Calculated properties

compound	symmetry	case	functional	remark	result	observed
PbSrSb₂O₄Cl₂	No. 38	-	HSE06 hybrid DFT	-	volumetric mass density 5.873 g cm⁻³; average nearest-neighbor distance ⟨d_NN⟩ 2.382 Å; a-axis lattice constant 5.437 Å; unit cell dimension b 5.638 Å; length of lattice vector c 12.42 Å; average Pb-site bond length (4 nearest neighbors) 2.492 Å	-
Ga₂Pt₃Sr	No. 191	-	DFT (PBEsol)	-	volume per atom 18.1 Å^3/atom	-
Pd₂LaMg	No. 166	-	HSE06 hybrid DFT	-	D(E) averaged from about 0.2 eV below to about 0.2 eV above E_F 0.358 states/eV per atom; mean carrier speed at the Fermi energy 5.758 10⁵ m/s	-
Na₂K₃RbP₂	No. 156	-	DFT-LDA	-	computed E_g^dir 0.447 eV	-
ZrCuSe₂	No. 164	at the lattice parameters of LiZrSe₂	HSE06 hybrid DFT	-	D(E) averaged from about 0.2 eV below to about 0.2 eV above E_F 0.339 states/eV per atom; mean carrier speed at the Fermi energy 6.125 10⁵ m/s	-
Ga₂Cs₂SeTe₃	No. 5	-	DFT (PBEsol)	-	harmonic mean of the directional hole effective masses 0.576 m0; Voigt–Reuss–Hill shear modulus 9.30 GPa; Young's modulus E in the Hill approximation 24.23 GPa; Poisson's ratio (Voigt–Reuss–Hill average) 0.302; polycrystalline P-wave velocity 2.590 km/s	-
Ir₃V₂	No. 139	-	DFT (PBEsol)	without LO-TO splitting	maximum zone-center phonon frequency (no LO-TO splitting) 265 1/cm	-
VTl₂F₆	No. 225	uniaxial strain ∥ [111]: +1.6%	SCAN+rVV10	doubtful: the average over energy may be far from the value at the Fermi level itself, and can even change the other way	D(E) averaged from about 0.2 eV below to about 0.2 eV above E_F 0.873 states/eV per atom	-
GaAlSb₂O₈	No. 3	biaxially strained by -0.5% in the (001) plane	DD-r²SCANH	-	computed E_g^dir 5.001 eV	-
Al₃Ru	No. 59	-	HSE06 hybrid DFT	-	computed bandgap energy 0.00 eV	-
TaGe2	P6222	at 10 GPa	HSE06 hybrid DFT	without LO-TO splitting	maximum zone-center phonon frequency (no LO-TO splitting) 278 1/cm	-
Nb₂ScB₆	No. 191	-	r2SCAN meta-GGA	-	volumetric mass density 5.830 g cm⁻³; average nearest-neighbor distance ⟨d_NN⟩ 2.011 Å; a-axis lattice constant 5.372 Å; length of lattice vector c 3.369 Å; average Sc-site bond length (12 nearest neighbors) 2.460 Å	-
hexagonal InFeO3	P63/mmc	at 6 GPa	r2SCAN meta-GGA	not the ground state	magnetization M 1.00 μB per atom	-
BaPdZn2	R-3m	+3.6% biaxial strain in the (0001) plane	r2SCAN meta-GGA	without LO-TO splitting	maximum zone-center phonon frequency (no LO-TO splitting) 141 1/cm	-
AgHg2InS4	I-42m	-	r²SCAN+SOC	doubtful: the gap is so narrow that the bands may be inverted	m_e* 0.05 m0	-
ordered Si₀.₅Ge₀.₅	No. 187	-	r2SCAN meta-GGA	without LO-TO splitting	maximum zone-center phonon frequency (no LO-TO splitting) 468 1/cm	Si0.5Ge0.5 (diamond-type random alloy, Fd-3m): highest zone-centre phonon 490 cm⁻¹ (film, 300 K, Raman scattering)
NiZrSi	No. 189	-	WC	-	D(E) averaged from about 0.2 eV below to about 0.2 eV above E_F 0.543 states/eV per atom	-
ordered PbS₀.₂₅Se₀.₇₅	No. 123	-	HSE06 hybrid DFT	-	computed bandgap energy 0.76 eV	-
In₄IrCoSr₂	No. 38	-	DFT-LDA	doubtful: it includes the strain energy of another functional's geometry	ΔE_f -0.33 eV atom⁻¹	-
SnCdPbS₃	No. 156	biaxially strained by -0.75% in the (0001) plane	r2SCAN meta-GGA	without LO-TO splitting	maximum zone-center phonon frequency (no LO-TO splitting) 252 1/cm	-
Ta₂NbGe₂Si₄	No. 21	-	AM05	-	D(E) averaged from about 0.2 eV below to about 0.2 eV above E_F 0.366 states/eV per atom	-
MoZnN₂	No. 194	biaxially strained by -0.75% in the (101̄0) plane	DFT-LDA	-	computed bandgap energy 0.32 eV	-
V₃HfP₂	No. 107	-	HSE06 hybrid DFT	-	lowest Γ-point phonon frequency excluding acoustic modes (imaginary reported as negative) 119.2 1/cm	-
PbNa₂GeSe₄	No. 8	-	DFT (PBEsol)	-	m_e* 0.31 m0	-
BN	F-43m	-	rVV10	-	E − E(P63/mmc) 93.89 meV/atom	-
MgSe	No. 136	biaxially strained by +1.6% in the (100) plane	HSE06 hybrid DFT	-	computed E_g^dir 3.516 eV	unstrained MgSe (zincblende, F-43m): band gap 4.0 eV
Cd2Hg4SeS5	Cm	-	r2SCAN meta-GGA	-	volume per atom 26.4 Å^3/atom	-
Ru₃TiSc₂Si₃	No. 38	-	r2SCAN meta-GGA	-	D(E) averaged from about 0.2 eV below to about 0.2 eV above E_F 0.331 states/eV per atom	-
In₅YO₉	No. 8	-	r2SCAN meta-GGA	-	static dielectric constant κ 20.1	-
In₂MgGeN₄	No. 121	-	DFT (PBEsol)	doubtful	static dielectric constant κ 11.6	-
GaInBa₆O₁₀	No. 121	biaxially strained by +3% in the (001) plane	rev-vdW-DF2	-	D(E) averaged from about 0.4 eV below to about 0.4 eV above E_F 1.106 states/eV per atom	-
MgSrBaB₂S₆	No. 8	-	r2SCAN meta-GGA	-	average distance from Ba to its 9 nearest neighbors 3.288 Å; average distance from Sr to its 9 nearest neighbors 3.235 Å	-